formula & symmetry & case & theory & remark & result & expt. \\
\hline
K₂Mg₂Si₂O₇ & P-31m, trigonal & - & HSE06 hybrid DFT & - & calculated energy gap 7.08 eV & - \\
Sc₄CP₂ & Pbam, orthorhombic & - & r2SCAN meta-GGA & - & ΔEf -1.22 eV/atom & - \\
double perovskite Sr₂YSbO₆ & - & (111)-oriented surface & r2SCAN meta-GGA & - & γ_surf 1.34 J/m^2 & - \\
CdIn₂GeSb₄ & I-42m, tetragonal & - & HSE06 hybrid DFT & - & calculated energy gap 0.23 eV & - \\
pyrophanite (MnTiO3) & R-3 & - & Meep, on r2SCAN+U with the gap of HSE06 & - & extinction ratio of the wire-grid polariser at a wavelength of 365 nm 1.1 dB; TM transmittance of the wire-grid polarizer at 365 nm 95 % & - \\
RbGdZnO₃ & Cmcm, orthorhombic & - & r2SCAN meta-GGA & - & bulk elastic modulus 52 GPa & - \\
Mg₂Sn₉O₁₃ & C2/m, monoclinic & - & r2SCAN meta-GGA & - & spectral width of the transparent region above the lowest plasmon frequency 0.00 eV; hyperbolic bandwidth 1.02 eV; chroma 14; L* colour parameter 67.1; red–green coordinate a* -8; yellowness (b*) 12 & - \\
HgAu3I3 & C2/m & - & r2SCAN+rVV10 & - & calculated energy gap 0.65 eV & - \\
CaCu₃O₄ & Pm-3n, cubic & double counting: following, kelvin: 600 & r2SCAN+DMFT at 600 K & - & magnetic-ion character at the poorer band edge in DMFT, set to 0 if gapless or if a wide band determines the gap 54 % & - \\
CuSiAsS & R3m, rhombohedral & (01-15)-oriented surface & r2SCAN meta-GGA & may be polar & γ_surf 0.79 J/m^2 & - \\
strontium hafnate & Pnma, orthorhombic & - & HSE06 hybrid DFT & - & calculated energy gap 5.86 eV & SrHfO3 (Pnma): band gap = 6.1 eV (film, spectroscopic ellipsometry) \\
HfNbInC & P-3m1, trigonal & - & the Boltzmann equation for a metal (r2SCAN, scaled by Ziman's formula, with PBEsol's spin-orbit correction) & - & phonon-limited resistivity at 77 K from the Ziman formula (r2SCAN, including any spin-orbit correction) 5.11 μΩ cm & - \\
Ag₂AsSe₃ & P2₁/c, monoclinic & - & r2SCAN+rVV10 & - & volume per atom 23.9 Å^3/atom & - \\
La₂Pd₂O₇ & Fd-3m, cubic & temperature: 300, mass of: La, mass: 45.0 & Boltzmann equation in r2SCAN, with La's mass set to 45 & - & directionally averaged κL at room temperature from the r2SCAN phonon BTE with one element's mass altered 10.61 W/(m·K); lattice thermal conductivity along the most conductive direction at room temperature (BTE, r2SCAN, atomic mass of one element changed) 10.61 W/(m·K); κ_lat along the lowest-conductivity axis (T = 300 K, BTE, r²SCAN, mass of one atomic species changed) 10.61 W/(m·K); lattice thermal conductivity anisotropy κ_max/κ_min at room temperature with one element's mass changed (BTE, r2SCAN) 1.00; orientationally averaged lattice thermal conductivity κl at room temperature with monoisotopic elements and mass substitution on one species (Peierls–Boltzmann equation, r2SCAN) 10.69 W/(m·K); average phonon linewidth-to-frequency ratio at room temperature from the r2SCAN Boltzmann transport equation with the mass of one element modified 1.65 % & - \\
HgAl₄As₄S & R3m, rhombohedral & - & HSE06 hybrid DFT & - & calculated energy gap 2.02 eV & - \\
barium monosilicide & Cmcm, orthorhombic & - & r2SCAN meta-GGA & - & calculated energy gap 0.00 eV & - \\
Mn3Pt & P63/mmc & (30-31) surface & r2SCAN meta-GGA & - & work function φ 4.31 eV & - \\
TmPd₂Si & Pnma, orthorhombic & (201)-oriented surface & r2SCAN meta-GGA & - & work function φ 4.01 eV & - \\
GaSiO₃ & P-31m, trigonal & - & r2SCAN meta-GGA & - & bulk elastic modulus 158 GPa & - \\
Ta2Te3 & C2/m & - & r2SCAN+rVV10 & - & current spin polarization P (majority minus minority) 0.00 %; rms Fermi velocity 2.98 10⁵ m/s; smallest principal plasma frequency 1.21 eV; ρλ product 54.8 10⁻¹⁶ Ω m²; (ρλ)_min (best transport axis) 42.6 10⁻¹⁶ Ω m²; ρ0λ along the worst transport axis 96.7 10⁻¹⁶ Ω m² & - \\
ZnBeO₂ & I-42d, tetragonal & - & HSE06 hybrid DFT & - & net magnetization 0.00 μ_B/atom & - \\
YSc₄O & Cmcm, orthorhombic & - & anisotropic Eliashberg theory in r2SCAN & - & anisotropic Eliashberg Tc (r2SCAN, with any spin-orbit correction) 0.9 K & - \\
ScInTe3 & R3m & - & G0W0 with the Wannier-Mott model (from r2SCAN) & estimated for the indirect exciton, with the direct one at 1.61 eV, and with the binding by the Wannier-Mott model & calculated G0W0+BSE optical gap 1.50 eV & - \\
Ag4TeO5 & C2/c & - & r2SCAN+rVV10 & - & bulk elastic modulus 90 GPa & - \\
Bi₃TeS₂ & P-3m1, trigonal & - & r2SCAN+rVV10 & - & density 7.59 g cm⁻³; energy above the lowest-energy combination of other phases 25 meV per atom; crystal binding energy relative to isolated atoms 3.02 eV/atom; density of states at the Fermi level 0.075 per eV per atom & - \\
cubic antiperovskite Sr₃SbN & - & - & r2SCAN+rVV10 & - & density 4.81 g cm⁻³; energy above the lowest-energy combination of other phases -105 meV per atom; crystal binding energy relative to isolated atoms 3.85 eV/atom & - \\
Ba4Sr2Lu3Bi3O18 & Cm & - & r2SCAN meta-GGA & - & ε_inf 4.54; lowest zone-centre optical mode frequency 10 cm-1; maximum phonon frequency ω_max at Γ (with NAC) 687 cm-1; frequency of the softest polar mode 10 cm-1 & - \\
CuBeGaSe₃ & Cc, monoclinic & - & DD-RSH-CAM with spin-orbit coupling & - & calculated DD-RSH-CAM minimum direct gap minus fundamental gap 0.00 eV & - \\
Ca₃AgHf₃F₂₀ & P6₃/m, hexagonal & - & r2SCAN0 & - & largest atom-resolved magnetic moment 0.65 μ_B; magnetization 0.00 T & - \\
NaTa3O8 & P21/c & - & Boltzmann equation in r2SCAN & - & wave-like tunneling fraction of the lattice thermal conductivity at room temperature from the Boltzmann transport equation with r2SCAN 14.60 %; κph anisotropy (most conductive over least conductive direction) at room temperature in r2SCAN 1.94; r2SCAN phonon thermal conductivity κph in the direction of poorest heat conduction at room temperature 2.55 W/(m·K); mean relative phonon linewidth at room temperature (r2SCAN) 1.9 %; directionally averaged lattice thermal conductivity κL at room temperature from the r2SCAN phonon BTE 3.59 W/(m·K) & - \\
CaSb₄O₉ & P2/c, monoclinic & - & HSE06 hybrid DFT & - & net magnetization 0.00 μ_B/atom & - \\
ordered Hg₀.₅Cd₀.₅Te & R3m, rhombohedral & temperature: 300 & Boltzmann equation in PET-MAD, on a structure that the potential relaxed and DFT didn't & - & relative coherence contribution to the lattice thermal conductivity at room temperature (BTE, machine-learned potential) 4.76 %; relative weight of the four-phonon channel in the scattering of phonons that carry heat, from MLIP-based Boltzmann transport at room temperature 43.0 %; phonon MFP at 50% of cumulative κL at room temperature from the Boltzmann transport equation with an MLIP 57.6 nm; lattice thermal conductivity along the a axis at room temperature from the Boltzmann transport equation with a machine learning interatomic potential 1.48 W/(m·K); bb component of the lattice thermal conductivity tensor at room temperature (BTE with MLIP force constants) 1.48 W/(m·K); lattice thermal conductivity along the c axis at room temperature (BTE, MLIP) 1.46 W/(m·K) & - \\